DFT results

Calculations on orthorhombic Rb₂Zn₃Se₄ in Ibam with HSE06 hybrid DFT yield a net moment of 0.0 μB/atom.
With r2SCAN meta-GGA, we obtain for tetragonal Zr₃Al₂ in P4₂/mnm an energy of formation of -0.4 eV/atom. When Zr3Al2 (P42/mnm) is measured, the formation enthalpy is -245 kJ/mol (tetragonal Al2Zr3 type (tP20), 298 K, solution calorimetry in liquid Al).
With r2SCAN meta-GGA, we obtain for monoclinic ZrNbGa₄ in C2/m a bulk modulus of 122 GPa.
Calculations on cubic Zr₃Sb₄ in I4̄3d with r²SCAN+rVV10 yield a bulk modulus of 97 GPa.